Calculations on GdB6 (Pm-3m) with vdW-DF3-opt2 yield a lattice parameter along the a axis of 4.098 angstrom. Measurements on GdB6 (Pm-3m) find a = 4.114 Å (CaB6 type).

Calculations on lacunar spinel AlV₄S₈ (F4̄3m) with HSE06+D3 yield a lattice parameter along the a axis of 9.646 angstrom. When it is measured, a = 9.656 Å (X-ray powder diffraction).

With HSE06 hybrid DFT, we obtain for CeRhIn5 (P4/mmm) a lattice parameter along the a axis of 4.673 angstrom and a unit-cell edge length c of 7.593 angstrom. As measured, it has a = 4.653, c = 7.538 Å (tetragonal HoCoGa5 type, single crystal, powder x-ray diffraction).

With revTPSS, we obtain for CsCl-type NH₄Cl (P4̄3m) a lattice parameter along the a axis of 3.864 angstrom.

With revPBE+D3, we obtain for TmZn (Pm3̄m) a lattice parameter along the a axis of 3.460 angstrom. When TmZn (Pm-3m) is measured, a = 3.516 Å (CsCl type, 298 K).

Calculations on NbAu₂ (P6/mmm) with optB88-vdW yield a lattice parameter along the a axis of 4.691 angstrom and a unit-cell edge length c of 2.763 angstrom. Experiment gives NbAu2 (P6/mmm) a = 4.61, c = 2.72 Å (diffraction).

Calculations on α-LiBO₂ with r2SCAN0 yield a lattice parameter along the a axis of 5.791 angstrom, a b-axis length of 4.329 angstrom, a unit-cell edge length c of 6.381 angstrom and an interaxial angle β of 115.13 degrees. As measured, LiBO2 (P21/c) has a = 5.853, b = 4.346 Å (monoclinic, infinite BO2 chains, single crystal, P2_1/c setting, single-crystal XRD, on the paper's own axes).

With BEEF-vdW, we obtain for Pb₂V₂O₅(SeO₃)₂ (P1̄) a lattice parameter along the a axis of 7.018 angstrom, a b-axis length of 7.344 angstrom, a unit-cell edge length c of 10.183 angstrom, an angle between the b and c axes of 97.50 degrees, an interaxial angle β of 92.93 degrees and a lattice angle γ of 94.97 degrees.

Calculations on Fe₂B₂O₅ (P1̄) with RPBE yield a lattice parameter along the a axis of 3.199 angstrom, a b-axis length of 6.625 angstrom, a unit-cell edge length c of 9.059 angstrom, an angle between the b and c axes of 103.53 degrees, an interaxial angle β of 89.08 degrees and a lattice angle γ of 93.76 degrees. In experiments on it, a = 3.231, b = 6.157, c = 9.355 Å (single crystal, single-crystal diffraction, on the paper's own axes).

Calculations on LiN3 (C2/m) with BLYP yield a lattice parameter along the a axis of 5.803 angstrom, a b-axis length of 3.393 angstrom, a unit-cell edge length c of 5.140 angstrom and an interaxial angle β of 110.53 degrees. Experiment gives LiN3 (C2/m) a = 5.627, b = 3.319, c = 4.979 Å (on the paper's own axes).

With revPBE, we obtain for YCu (Pm3̄m) a lattice parameter along the a axis of 3.511 angstrom. When it is measured, a = 3.476 Å (CsCl type, 298 K).

Calculations on rock-salt EuS with BLYP yield a lattice parameter along the a axis of 5.989 angstrom. Measurements on EuS (Fm-3m) find a = 5.968 Å (cubic, 298.15 K).

Calculations on CrB-type ZrPd with r2SCAN meta-GGA yield a lattice parameter along the a axis of 3.369 angstrom, a b-axis length of 10.413 angstrom and a unit-cell edge length c of 4.338 angstrom.

With HSE06+D3, we obtain for PbCrO₄ (P2₁/c) (remark: D3 may have made this false) a lattice parameter along the a axis of 6.756 angstrom, a b-axis length of 7.385 angstrom, a unit-cell edge length c of 8.688 angstrom and an interaxial angle β of 127.34 degrees. When PbCrO4 (P21/c) is measured, b = 7.406 Å (4.5 K, time-of-flight neutron powder diffraction, on the paper's own axes).

Calculations on rock-salt ZrC (Fm-3m) with vdW-DF2 yield a lattice parameter along the a axis of 4.792 angstrom. Experimentally, ZrC (Fm-3m) has a = 4.69 Å (face-centred cubic).

Calculations on zinc-blende BeS (F4̄3m) with r2SCAN meta-GGA yield a lattice parameter along the a axis of 4.875 angstrom. Experiment gives it a = 4.865 Å (sphalerite, 298 K).

With r2SCAN+D3, we obtain for spinel ZnCr₂S₄ (remark: D3 may have made this false) a lattice parameter along the a axis of 9.967 angstrom. Experiment gives it a = 9.98 Å (spinel).

Calculations on A-La₂O₃ with HSE06 hybrid DFT yield a lattice parameter along the a axis of 3.920 angstrom and a unit-cell edge length c of 6.138 angstrom. As measured, it has a = 3.94, c = 6.14 Å (D5_2 type).

Calculations on PtCu3 (Pm-3m) with DFT (PBE) yield a lattice parameter along the a axis of 3.727 angstrom. Experimentally, it has a = 3.682 Å (ordered Cu3Au type).

With r2SCAN+rVV10, we obtain for thio-LISICON Li₄GeS₄ a lattice parameter along the a axis of 14.005 angstrom, a b-axis length of 7.705 angstrom and a unit-cell edge length c of 6.128 angstrom. Measurements on Li4GeS4 (Pnma) find a = 14.034, b = 7.755, c = 6.15 Å (diffraction, on the paper's own axes).

With BEEF-vdW, we obtain for ScCo2 (Fd-3m) a lattice parameter along the a axis of 6.940 angstrom. Measurements on ScCo2 (Fd-3m) find a = 6.921 Å (C15 Cu2Mg type).

Calculations on MoSi2-type Hf₂Cu (I4/mmm) with AM05 yield a lattice parameter along the a axis of 3.137 angstrom and a unit-cell edge length c of 11.004 angstrom. Measurements on it find a = 3.17, c = 11.133 Å (diffraction).

With DFT (PBEsol), we obtain for alpha-ZrSi a lattice parameter along the a axis of 6.944 angstrom, a b-axis length of 3.772 angstrom and a unit-cell edge length c of 5.279 angstrom. In the lab, it shows a = 6.968, b = 3.778, c = 5.291 Å (diffraction, on the paper's own axes).

With DFT-LDA, we obtain for LiIO₃ (P6₃) a lattice parameter along the a axis of 5.317 angstrom and a unit-cell edge length c of 4.899 angstrom. As measured, LiIO3 (P63) has a = 5.481, c = 5.171 Å (α, single crystal).

With HSEsol, we obtain for Nowotny–Juza LiZnP a lattice parameter along the a axis of 5.679 angstrom. In the lab, it shows a = 5.76 Å.

Calculations on Be₄B (P4/nmm) with r2SCANh yield a lattice parameter along the a axis of 3.342 angstrom and a unit-cell edge length c of 7.020 angstrom. Experimentally, it has a = 3.38, c = 7.06 Å (295 K).

With PBE+D3, we obtain for C15 YRh₂ a lattice parameter along the a axis of 7.466 angstrom. Experimentally, YRh2 (Fd-3m) has a = 7.489 Å (C15 (MgCu2 type)).

Calculations on Na₂ZnSn₂S₆ (Fdd2) with HSE06 hybrid DFT yield a lattice parameter along the a axis of 13.045 angstrom, a b-axis length of 23.880 angstrom and a unit-cell edge length c of 7.390 angstrom. Experiment gives Na2ZnSn2S6 (Fdd2) a = 12.951, b = 23.58, c = 7.285 Å (293 K, diffraction, on the paper's own axes).

Calculations on CaCuP₂O₇ (P2₁/c) with r2SCAN+D3 yield a lattice parameter along the a axis of 5.205 angstrom, a b-axis length of 8.001 angstrom, a unit-cell edge length c of 13.184 angstrom and an interaxial angle β of 112.02 degrees.

Calculations on Rb (Im-3m) with r2SCAN+D4 yield a lattice parameter along the a axis of 5.721 angstrom. As measured, it has a = 5.699 Å (bcc, 298 K).

Calculations on Cs₂Hg₃S₄ (Ibam) with revPBE+D3 yield a lattice parameter along the a axis of 6.332 angstrom, a b-axis length of 11.594 angstrom and a unit-cell edge length c of 14.490 angstrom. In experiments on Cs2Hg3S4 (Ibam), a = 6.278, b = 11.601, c = 14.431 Å (293 K, diffraction, on the paper's own axes).

Calculations on rock-salt SrO (Fm-3m) with DFT (PBEsol) yield a lattice parameter along the a axis of 5.122 angstrom. Experimentally, it has a = 5.14 Å (rock salt, 298 K).